When the (10-10) surface plane of trigonal Rb2LiCrI6 in P-3m1, #164 (slab thickness = 6.8 Å) is calculated with r2SCAN+rVV10, the largest atomic spin magnetic moment is 3.182 μ_B.
We ran MACE-MPA-0 (machine-learned potential) on La substituting for Ba (14-fold site) in Ba3Ag2 in R-3 (1 in 18) and found that its substitution energy is 0.37 eV.
We ran r2SCAN on the (10-10) surface plane of hexagonal VMoSi in P-62m, #189 (slab thickness = 5.7 Å) and found that its surface energy σ is 2.63 J m⁻².
We ran r2SCAN on the (10-11) surface of W7Cr6 in R-3m (4.1 Å film) and found that its mean distance to the closest neighbouring atom is 2.482 Å, its slab thickness between the outermost nuclei is 3.596 Å and its separation of the closest pair of atoms is 2.358 Å.
We ran WC on the (001) surface plane of orthorhombic YScPd in Pnma, #62 (slab thickness = 12.5 Å) and found that its vacuum work function is 2.09 eV.
When tetragonal V2MoO6 in P4_2/mnm, #136 is calculated with vdW-DF-cx (remark: doubtful: it includes the strain energy of another functional's geometry), the formation energy is -2.35 eV atom⁻¹.
When an ultrathin sheet of monoclinic PbCdI4 in C2/m, #12 (2-layer stack) is calculated with vdW-DF-cx, the ionization potential (IP) is 6.11 eV.
We ran PBEsol+DMFT on trigonal Ni3PtO8 in P-3m1, #164 and found that its maximum long-time d-shell magnetic moment in the paramagnetic phase is 0.000 μ_B and its largest instantaneous d-shell magnetic moment is 1.206 μ_B.
When substitutional Zn on the Au site (Zn_Au) (6-fold site) in orthorhombic Au7CuIn2Sb2 in Fmmm, #69 (1/14 substitution) is calculated with HSE06 (remark: doubtful), the N(E) within ~0.4 eV of E_F is 0.330 states/eV per atom.
When the (110) surface plane of tetragonal Ru2CoCuAl4 in P4mm, #99 (slab thickness = 8.4 Å) is calculated with r2SCAN (remark: doubtful: it includes the strain energy of another functional's geometry), the surface energy σ is 2.01 J m⁻².
When orthorhombic Mo3VS4Te4 in Imm2, #44 is calculated with mTASK, the N(E) within ~0.4 eV of E_F is 0.347 states/eV per atom.
When the (110) surface of Sr2MgBi2 in Cmc21 (14.1 Å film) is calculated with r2SCAN, the ionization potential (IP) is 3.09 eV.
We ran PET-MAD-S 1.6+D3(BJ) (machine-learned potential) on monoclinic Mg4NbSbAs6 in Cm, #8 and found that its G_VRH is 13.08 GPa, its aggregate Young's modulus Y (VRH) is 36.20 GPa, its highest Γ-point phonon frequency of the simulation cell is 304.6 1/cm, its polycrystalline Poisson's ratio ν (Hill average) is 0.384, its v_L (polycrystal) is 4.184 km/s and its shear sound speed (polycrystalline) is 1.819 km/s.
When the (11-20) surface plane of rhombohedral Mg2Cd3SeTe4 in R3m, #160 (slab thickness = 6.8 Å) is calculated with HSE06, the calculated lowest direct band-gap energy E_dir is 2.526 eV.
We ran LDA on the (100) surface plane of tetragonal SrRuRhP2 in I-4m2, #119 (slab thickness = 7.9 Å) and found that its N(E) within ~0.2 eV of E_F is 0.489 states/eV per atom.
We ran r2SCAN on tetragonal LiCu2TaSe4 in P-42m, #111 and found that its average volume per atom is 25.2 Å³ per atom.
When the (10-10) surface plane of trigonal Hf2Ni4ZnAl in P-3m1, #164 (slab thickness = 10.5 Å) is calculated with GAM (remark: doubtful: it includes the strain energy of another functional's geometry), the surface energy σ is 2.54 J m⁻².
When MnNi2 in I41/amd is calculated with PET-OMat-S (machine-learned potential), the formation energy is -0.09 eV atom⁻¹.
When a neutral Ru-on-Cu antisite (site 1 of 8) in RuCu8Al3 in P3m1 (36-atom cell) is calculated with HSE06, the N(E) within ~0.4 eV of E_F is 0.289 states/eV per atom.
We ran revTPSS on rhombohedral calcium orthovanadate in R-3m, #166 (remark: doubtful: it includes the strain energy of another functional's geometry) and found that its formation energy is -2.77 eV atom⁻¹. Measurements on Ca3V2O8 (R3c) find a formation enthalpy of -3780 kJ/mol, or -3.01 eV/atom (298 K, thermochemical tables).
When rhombohedral Hf4Zr3Ti3CuRh in R3m, #160 is calculated with SOGGA (remark: doubtful: the cell and its end members may not have kept one structure), the enthalpy of mixing ΔH_mix from the R-3m end members Hf4Zr3Ti3Rh2 and Hf4Zr3Ti3Cu2 is -4.248 meV per atom.
We ran vdW-DF on an ultrathin sheet of monoclinic ZrSSe in P2/m, #10 (4-layer stack) and found that its ionization potential (IP) is 5.93 eV.
We ran PBEsol+DMFT on substitutional S on the O site (S_O) (site 2 of 2) in orthorhombic Mg2VO3 in Immm, #71 (1/18 substitution) and found that its maximum long-time d-shell magnetic moment in the paramagnetic phase is 2.911 μ_B and its largest instantaneous d-shell magnetic moment is 2.985 μ_B.
We ran HSE06 on the (110) surface of Ag4Sn in I4/m (4.6 Å film) and found that its calculated band gap E_g is 0.00 eV.
We ran PBEsol on HfZr2B6 in P-31m and found that its N(E) within ~0.4 eV of E_F is 0.097 states/eV per atom.
We ran HSE12 on substitutional Sr on the Ba site (Sr_Ba) in orthorhombic Ba2P in Cmce, #64 (1/16 substitution) (remark: doubtful: the cells may differ in a second way, such as a distortion that only some of them made, so their differences needn't come from the stated change) and found that its N(E) within ~0.4 eV of E_F is 0.377 states/eV per atom.
We ran r2SCAN+rVV10 on tetragonal BaPd2InAl in P4/nmm, #129 and found that its average volume per atom is 22.5 Å³ per atom.
When a neutral Rh-on-P antisite (next to 3 Rh) in La2RhPtP2 in P3m1 (54-atom cell) is calculated with r2SCAN, the mean radial displacement of the defect's first coordination shell (positive outward) is 0.103 Å and the maximum host-atom displacement is 0.103 Å.
When substitutional Zn on the Ge site (Zn_Ge) in tetragonal SrPdCuGe2 in I-4m2, #119 (1/10 substitution) is calculated with HSE06, the N(E) within ~0.4 eV of E_F is 0.365 states/eV per atom.
We ran r2SCAN on orthorhombic KNaC2 in Pnma, #62 and found that its hole effective mass m_h* harmonically averaged over directions is 1.992 m0.
We ran HSE06 on the (110) surface plane of cubic NaPbIrH6 in F-43m, #216 (slab thickness = 10.4 Å) and found that its calculated band gap E_g is 2.94 eV.
When neutral antisite Sn on the Si sublattice (Sn_Si) (site 2 of 2) in monoclinic SnGe9Si2 in Cm, #8 (vs. pure elements, 36 atoms/cell) is calculated with r2SCAN, the formation enthalpy is 0.30 eV.